WC run on Pb3GeO5 in I4/mcm, No. 140 (remark: doubtful) finished: hole mass (harmonic mean over directions) = 0.752 m_e
PW91 run on ordered Sn0.5Ge0.25Si0.25 in P-4m2, No. 115 finished: formation energy = 0.10 eV/atom
LAK run on rhombohedral In2O3, under biaxial strain of +3.6% in the (0001) plane, other dimensions fixed finished: hole mass (harmonic mean over directions) = 2.794 m_e, energy relative to the unstrained cell = 39.50 meV/atom, mean in-plane stress, positive in tension = 13.14 GPa
DFT (PBEsol) run on CoAgB2 in Amm2 finished: formation energy = 0.26 eV/atom
DFT (r2SCAN) run on CsCl-type LaAg in Pm-3m, No. 221 finished: bulk modulus = 55 GPa [experiment: bulk modulus = 48.9 GPa (270 K, from measured elastic constants)]
DFT-LDA run on ordered Hg0.5Cd0.5Se0.25S0.25Te0.5 in Pmm2, No. 25, -1% (001) biaxial strain finished: volume = 29.4 Å³/atom
DFT (PBEsol) run on CaSbO3 in Pm-3m, No. 221 finished: density of states within about 0.2 eV of the Fermi level = 0.139 states/eV per atom
PBE+D3(BJ) run on LiOH in P4/nmm, No. 129, ε_[100] = -0.75%, uniaxial (remark: without LO-TO splitting) finished: highest zone-center phonon = 3783 cm-1 [experiment: unstrained LiOH (P4/nmm): highest zone-centre phonon = 3678 cm⁻¹ (powder, infrared absorption)]
DFT-LDA run on ordered Mg0.2Cd0.4Zn0.4Te in Imm2, No. 44, under biaxial strain of +2% in the (001) plane, other dimensions fixed finished: electron effective mass = 0.08 m_e
LAK run on RuSi2 in Fm-3m finished: volume = 15.2 Å³/atom
DFT (PBE) run on Fe in I4/mmm, No. 139, under biaxial strain of -3% in the (100) plane, other dimensions fixed finished: magnetic moment = 0.00 μB/atom [experiment: Fe (bct, I4/mmm): saturation moment per atom = 2.2 μB (40 K, 0.8 nm film on MgO(001), Au capped, polarised neutron reflection)]
DFT (PBEsol) run on CoNi2Fe2 in R3m finished: density = 8.934 g/cm³, mean distance to the nearest neighbour = 2.465 Å, lattice constant a = 2.466 Å, lattice constant c = 30.48 Å, mean distance from the Fe site to its 12 nearest neighbours = 2.476 Å
LAK run on HfWN2 in P-6m2 (remark: doubtful: it includes the strain energy of another functional's geometry) finished: formation energy = -0.70 eV/atom
SevenNet-l3i5 (machine-learned potential) run on Sn2Si7C in P1 (remark: doubtful: it relaxed to a cell whose proportions differ from the given one's by over 8%; without LO-TO splitting) finished: highest zone-center phonon = 645 cm-1
AM05 run on ordered Cd0.5Hg0.5S0.5Te0.25Se0.25 in Pm, No. 6, ε_[001] = +2.4%, uniaxial finished: computed band gap = 0.00 eV
DFT (PBE) run on Mn4Ru2Co9Si5 in R-3m, No. 166 finished: formation energy = -0.38 eV/atom
rev-vdW-DF2 run on β-Pt2Si, under biaxial strain of -4.5% in the (0001) plane, other dimensions fixed finished: density of states within about 0.2 eV of the Fermi level = 0.200 states/eV per atom
RPBE run on TaW in P2/m finished: density of states within about 0.2 eV of the Fermi level = 0.779 states/eV per atom
DFT (r2SCAN) run on beta-HgS finished: shear modulus (Hill average) = 13.95 GPa, Young's modulus (Hill average) = 38.74 GPa, elastic constant C11 = 67.18 GPa, elastic constant C12 = 53.07 GPa, elastic constant C44 = 21.97 GPa, Poisson's ratio (Hill average) = 0.388 [experiment: C11 = 81.3 GPa (cubic), C12 = 62.2 GPa (cubic), C44 = 26.4 GPa (cubic)]
DFT (r2SCAN) run on GeS in F-43m, No. 216 (remark: doubtful: the gap is so narrow that the bands may be crossed or inverted) finished: computed smallest direct gap = 1.008 eV [experiment: GeS (Pnma): smallest direct gap = 1.6 eV (single crystal, room-temperature absorption)]
DFT (PBE) run on Ba2BiTaO6 in Pmm2, No. 25 finished: formation energy = -2.47 eV/atom
DFT (PBEsol) run on ordered Sc0.5In0.25Al0.25N in I-4m2, No. 119, +0.8% (100) biaxial strain (remark: without LO-TO splitting) finished: highest zone-center phonon = 586 cm-1
DFT (PBEsol) run on chalcopyrite MgSiN2 in I-42d, +1% uniaxial strain along [110] finished: volume = 10.6 Å³/atom
r2SCAN+rVV10 run on MoReTe4 in P-6m2, No. 187 (remark: doubtful) finished: magnetic moment = 0.16 μB/atom
DFT (PBE) run on Na3NbO8 in I-42m, No. 121, under biaxial strain of +2% in the (001) plane, other dimensions fixed (remark: doubtful) finished: hole mass (harmonic mean over directions) = 6.286 m_e
GFN1-xTB (tight binding) run on ordered W0.75Mo0.25S2 in Imm2, No. 44, ε_[100] = -2%, uniaxial finished: volume = 16.9 Å³/atom
DFT (PBEsol) run on WSeTe, nanosheet finished: mean distance to the nearest neighbour = 2.594 Å, height between the outermost atoms = 3.492 Å, lattice constant a = 3.383 Å, mean distance from the W site to its 6 nearest neighbours = 2.621 Å
DFT (PBE) run on In2GaNAs2 in P3m1 finished: formation energy = 0.06 eV/atom
DFT-LDA run on wurtzite AlAs, +4.5% shear, axes [0001] and [11-20] finished: static dielectric constant = 11.5 [experiment: unstrained AlAs (zincblende, F-43m): static permittivity = 10.1 (298 K)]
DFT (r2SCAN) run on Ag2NiSn in Pmm2, No. 25, +4.5% (001) biaxial strain finished: density of states within about 0.2 eV of the Fermi level = 0.451 states/eV per atom
DFT (PBEsol) run on AlInO3 in R-3 finished: lowest optical phonon at the zone centre (negative if imaginary) = 143.2 cm⁻¹, mean electronic relative permittivity = 4.133, long-wavelength refractive index (mean over directions) = 2.033, birefringence (extraordinary less ordinary index) = 0.020
DFT (PBEsol) run on ordered Sc0.6Al0.2Ga0.2N in Cm, No. 8 finished: hole mass (harmonic mean over directions) = 0.450 m_e